Q: What does DFT-PBE give for Zr₃CN₂ (C2/m, #12) (C2/m order with 50% unlike pairs)?
A: The mean density of states in a window of roughly ±0.4 eV centred on EF is 0.295 states/eV per atom and the energy relative to the C2/m ordering with 44% unlike pairs is 0.696 meV atom⁻¹.

Q: What does DFT-PBEsol give for ZrNiSi₂ (P4/mmm, #123) (on the lattice of TiNiSi2)?
A: The mean density of states in a window of roughly ±0.2 eV centred on EF is 0.390 states/eV per atom, the ⟨vF⟩ is 5.332 10⁵ m/s and the maximum site-projected spin moment is 0.000 μ_B.

Q: What does PBE+U give for Ba₂YMn₃O₈ (P4/mmm, #123)?
A: The calculated k-mesh bandgap (can be wider than the actual bandgap, values under 0.1 eV given as 0) is 0.00 eV.

Q: What does PW91 give for Ta₆AlSiC₄ (P6̄m2, #187) (remark: doubtful: it includes the strain energy of another functional's geometry)?
A: The enthalpy of formation is -0.61 eV per atom.

Task: estimate the DFT-r2SCAN result for CdZn₂O₃ (Cm, #8) (+1.5% shear strain between [100] and [010]).
Answer: calculated minimum vertical band gap 0.659 eV

Q: What does RPBE give for AlBiFe₂O₆ (R3, #146)?
A: The calculated minimum vertical band gap is 0.605 eV.

Q: What does DFT-PBE give for HfZrNi₂Si₄ (Pm, #6) (-3% biaxial strain in the (001) plane)?
A: The mean density of states in a window of roughly ±0.2 eV centred on EF is 0.251 states/eV per atom.

Q: What does DFT (LDA) give for BiSe (P2₁/c, #14) (remark: doubtful: it includes the strain energy of another functional's geometry)?
A: The energy relative to the P3̄m1 phase is 136.4 meV atom⁻¹.

Q: What does DFT-PBEsol give for Zn₄Te₃S (P4̄3m, #215) (-0.8% biaxial strain in the (001) plane)?
A: The atomic volume is 25.4 Å3/atom.

Q: What does PET-OMat-S+D3(BJ) (machine-learned potential) give for AlBNP (P6̄m2, #187) (+1.5% biaxial strain in the (0001) plane) (remark: without LO-TO splitting)?
A: The highest phonon wavenumber at q = 0 (without LO–TO splitting) is 978 cm^-1.

Task: estimate the PBE+D3(BJ) result for WSSe (P6̄m2, #187).
Answer: softest optical mode frequency at q = 0 (negative if unstable) 28.10 cm^-1

Task: estimate the PBE+D3 result for a 2D sheet of As₄S₃Se₃ (-1% biaxial strain in its plane) (remark: doubtful).
Answer: electron affinity 4.20 eV

Q: What does DFT (LDA) give for 2H-MoTe₂ (P6₃/mmc, #194) (+2% biaxial strain in the (0001) plane)?
A: The energy relative to the unstrained structure is 9.838 meV atom⁻¹ and the half-trace of the in-plane stress tensor (compression negative) is 3.098 GPa.

Task: estimate the rev-vdW-DF2 result for FeSe (P6₃mc, #186).
Answer: mean density of states in a window of roughly ±0.2 eV centred on EF 0.795 states/eV per atom, ⟨vF⟩ 2.614 10⁵ m/s, near-EF spin polarization -24.50 %, maximum site-projected spin moment 1.308 μ_B and energy relative to the P63/mmc phase 181.5 meV atom⁻¹

Task: estimate the PBE+D3(BJ) result for ScSbSeTe2 (P21/m).
Answer: density 5.816 g cm⁻³, average nearest-neighbor distance 2.769 angstrom, a 7.298 angstrom, lattice constant b 4.021 angstrom, c-axis length 10.11 angstrom and interaxial angle β in the conventional cell 105.3 °

Q: What does PET-OMat-S+D3(BJ) (machine-learned potential) give for CaF₂ (Fm3̄m, #225) (-1% biaxial strain in the (001) plane)?
A: The atomic volume is 13.5 Å3/atom.
As measured, unstrained CaF2 (Fm-3m) has a volume of 13.59 Å³/atom (diffraction).

Task: estimate the PET-OMat-S (machine-learned potential) result for Cu₅NiSn₂ (Pmm2, #25) (+2.4% uniaxial strain along [001], other dimensions held).
Answer: energy relative to the unstrained structure 2.995 meV atom⁻¹ and uniaxial stress (tension positive) 2.736 GPa

Task: estimate the PBE+U result for Ba₄Co₃F₁₄ (P6̄2m, #189).
Answer: atomic volume 16.0 Å3/atom

Q: What does HSE06@PBE give for HfZr3O8 (Pmm2) (+4.5% shear strain between [100] and [010])?
A: The calculated minimum vertical band gap is 5.997 eV.

Q: What does PET-OMat-S (machine-learned potential) give for KSrAu₂Al₂ (Cm, #8)?
A: The bulk modulus B is 39 GPa.

Q: What does MACE-MPA-0 (machine-learned potential) give for L12 TiAl₃ (Pm3̄m, #221)?
A: The atomic volume is 15.5 Å3/atom.

Q: What does LAK give for HfZr₃N₄ (C2/m, #12) (-3% uniaxial strain along [100])?
A: The mean density of states in a window of roughly ±0.2 eV centred on EF is 0.300 states/eV per atom.

Q: What does MACE-MPA-0 (machine-learned potential) give for MnFeNi₂ (P4mm, #99)?
A: The enthalpy of formation is 0.00 eV per atom.

Task: estimate the DFT-PBEsol result for cubic perovskite BaMoO₃ (+3% biaxial strain in the (110) plane).
Answer: atomic volume 13.3 Å3/atom

Q: What does DFT-r2SCAN give for CdHgSe2 (R3m) (-2% biaxial strain in the (0001) plane)?
A: The a is 4.277 angstrom, the c-axis length is 21.71 angstrom, the density is 6.822 g cm⁻³, the average nearest-neighbor distance is 2.648 angstrom, the minimum distance from Se to its nearest neighbors is 2.640 angstrom and the distance from selenium to the furthest atom in its first coordination sphere is 2.662 angstrom.

Q: What does PET-MAD-S 1.6 (machine-learned potential) give for Ga₂AlAs₂Sb (I4̄m2, #119) (+0.5% biaxial strain in the (001) plane)?
A: The atomic volume is 24.9 Å3/atom.

Task: estimate the DFT-PBEsol result for Ni3Cr (I4/mmm) (remark: not the ground state).
Answer: atomic volume 10.5 Å3/atom

Q: What does vdW-DF2 give for Ba2RuNbO6 (P4/mmm)?
A: The calculated VBM–CBM gap is 0.00 eV.

Q: What does PBE0@PBE give for hexagonal La₂O₃ (P3̄m1, #164) (remark: doubtful: the step to a band edge, which was taken from another method's bands, may not hold here)?
A: The calculated minimum vertical band gap is 6.574 eV.
When La2O3 (C-form, Ia-3) is measured, the optical gap is 5.6 eV (film, onset of strong absorption, UV absorption edge).

Task: estimate the LAK result for SnGeSi₂O₈ (P3, #143) (at 4 GPa).
Answer: calculated VBM–CBM gap 3.78 eV

Q: What does DFT-PBE give for orthorhombic MnP (-1.5% uniaxial strain along [010])?
A: The calculated VBM–CBM gap is 0.00 eV.
Experimentally, unstrained MnP (Pnma) has a band gap of 0 eV (a metal, no gap).

Q: What does DFT (LDA) give for K₂SeBr₆ (Fm3̄m, #225) (+2% uniaxial strain along [110], other dimensions held)?
A: The energy relative to the unstrained structure is 1.092 meV atom⁻¹ and the uniaxial stress (tension positive) is 0.670 GPa.